Sr3GaN3 (P63/m): calculated and measured properties

Volume. Calculations give 18.78 Å³/atom with DFT (PBEsol), 18.56 Å³/atom with HSEsol, 19.6 Å³/atom with PET-OMat-S (machine-learned potential), 19.51 Å³/atom with DFT (PBE), 18.93 Å³/atom with r2SCAN+rVV10, 19.17 Å³/atom with DFT (r2SCAN), 19.58 Å³/atom with PW91, 18.98 Å³/atom with PBE+D3(BJ) and 19.11 Å³/atom with hybrid DFT (HSE06). In the lab it is 19.25 Å³/atom (235 K, diffraction).

Lattice constant c. Calculations give 5.438 Å with DFT (PBE) and 5.371 Å with DFT (PBEsol). In the lab it is 5.41 Å (hexagonal, 235 K).

Density. Calculations give 4.79 g/cm³ with HSEsol, 4.65 g/cm³ with hybrid DFT (HSE06), 4.64 g/cm³ with DFT (r2SCAN), 4.732 g/cm³ with DFT (PBEsol), 4.7 g/cm³ with r2SCAN+rVV10 and 4.55 g/cm³ with DFT (PBE). Measurements give 4.616 g/cm³ (hexagonal, 235 K, calculated from X-ray cell).